When unstrained Fe3O4 (magnetite, Fd-3m) is measured, the saturation moment per atom is 0.586 μB (0 K). At the TPSS level, ferroferric oxide in Fd-3m (biaxial ε_∥ = +1.6%, (110) plane) (remark: not the ground state) shows a magnetic moment of 0.9 μB per atom.
At the PBEsol+U level, a 2D slab of copper(II) chloride (in-plane uniaxial ε = -3%, ⊥ shortest lattice translation) (remark: doubtful: it relaxed to a cell whose proportions differ from the given one's by over 8%) shows a magnetic moment of 0.3 μB per atom.
At the DFT (PBE) level, V6Ni16Ge7 in Fm-3m shows a magnetic moment of 0.3 μB per atom.
In the lab, Fe (Im-3m) shows a saturation moment per atom of 2.2 μB (bcc). According to DFT (PBEsol), bcc Fe in Im-3m has a magnetic moment of 2.2 μB per atom.
According to DFT (PBEsol), La3FeAl2O9 in P4/mmm (biaxial ε_∥ = -3%, (001) plane) (remark: doubtful) has a magnetic moment of 0.2 μB per atom.
At the DFT (r2SCAN) level, BaSr2V6O15 in C2 shows a magnetic moment of 0.0 μB per atom.
According to DFT (PBEsol), MnFeNiAl in F-43m has a magnetic moment of 1.0 μB per atom.
According to DFT (PBEsol), IrCo2Al in Immm (uniaxial strain ε = -1.5% along [100]) has a magnetic moment of 0.8 μB per atom.
According to DFT (r2SCAN), Li3CaMnN3 in R-3 has a magnetic moment of 0.0 μB per atom.
According to HSEsol, TiNbO4 in I-4m2 has a magnetic moment of 0.2 μB per atom.
At the SCAN level, CoCu in P4/nmm shows a magnetic moment of 0.9 μB per atom.
According to PBE+U, MnVO3F2 in P21/m has a magnetic moment of 0.6 μB per atom.
At the vdW-DF-cx level, VMoCl6 in P-31m (fixed VMoBr6 cell) shows a magnetic moment of 0.5 μB per atom.
According to DFT (r2SCAN), Eu2CrMnSb4 in Imm2 (remark: doubtful) has a magnetic moment of 0.1 μB per atom.
At the DFT (PBEsol) level, La2NiO4 in Fmmm (biaxial ε_∥ = +1.2%, (110) plane) shows a magnetic moment of 0.0 μB per atom.
At the DFT (PBEsol) level, Mn2Fe5Pt in Amm2 (on the lattice of Mn2Fe5Ni) shows a magnetic moment of 1.7 μB per atom.
According to PBE+U, a 2D slab of Cr3CoS4Br4 (uniaxial ε = +1.2% along the shortest lattice translation) has a magnetic moment of 0.9 μB per atom.
At the DFT (PBE) level, ZnMn3S4 in P-3m1 (at p = 1.5 GPa) shows a magnetic moment of 0.6 μB per atom.
According to DFT (PBEsol), CrFeCN in P3m1 (-1.6% biaxial strain in the (0001) plane) has a magnetic moment of 0.5 μB per atom.
At the DFT-LDA level, ramsdellite manganese dioxide shows a magnetic moment of 0.0 μB per atom.
According to hybrid DFT (HSE06), Mn2SeTe in P2/m (uniaxial strain ε = -1.5% along [001]) has a magnetic moment of 0.0 μB per atom.
At the DFT (PBEsol) level, TaCrN2 in P4/mmm shows a magnetic moment of 0.6 μB per atom.
At the DFT (PBE) level, TiMoN2 in P3m1 (biaxial ε_∥ = -3%, (0001) plane) shows a magnetic moment of 0.0 μB per atom.
According to PBE+U, Na2VP2O8 in P4bm has a magnetic moment of 0.1 μB per atom.
According to DFT (PBEsol), CrNb2CN2 in Immm (+1.2% biaxial strain in the (001) plane) has a magnetic moment of 0.3 μB per atom.
According to PBE+U, In3CrMn2O9 in Cmcm has a magnetic moment of 0.7 μB per atom.
According to DFT (r2SCAN), YHfFe4 in F-43m (spin-polarized, FM) has a magnetic moment of 1.1 μB per atom.
At the PBE+U level, SrZnMnF7 in C2 shows a magnetic moment of 0.4 μB per atom.
According to hybrid DFT (HSE06), CrAlO2Cl2 in Pmm2 (-1.5% uniaxial strain along [010]) has a magnetic moment of 0.5 μB per atom.
According to DFT (PBE), CuNiF4 in Cmmm (under uniaxial strain of +3% in the [100] direction, other dimensions fixed) (remark: doubtful) has a magnetic moment of 0.2 μB per atom.
At the r2SCAN+rVV10 level, CrVS2Se2 in P3m1 shows a magnetic moment of 0.2 μB per atom.
At the r2SCAN+rVV10 level, LaVSe4 in P-6m2 shows a magnetic moment of 0.3 μB per atom.